{"compound": "ILaS4Sc2", "space_group": "No. 123", "method": "DFT (LDA)", "volume [Å³ per atom]": 29}
{"compound": "WNi", "space_group": "P4/mmm", "system": "+0.8% biaxial strain in the (001) plane", "method": "DFT (LDA)", "volume [Å³ per atom]": 13}
{"compound": "galena (PbS)", "space_group": "No. 225", "system": "pressurized to 2 GPa", "method": "DFT-PBE", "volume [Å³ per atom]": 26, "experiment": "PbS (Fm-3m) at ambient pressure: volume = 26.06 Å³/atom (250 K, diffraction)"}
{"compound": "InBaH3", "space_group": "Pm-3m", "method": "SevenNet-0 (machine-learned potential)", "volume [Å³ per atom]": 16}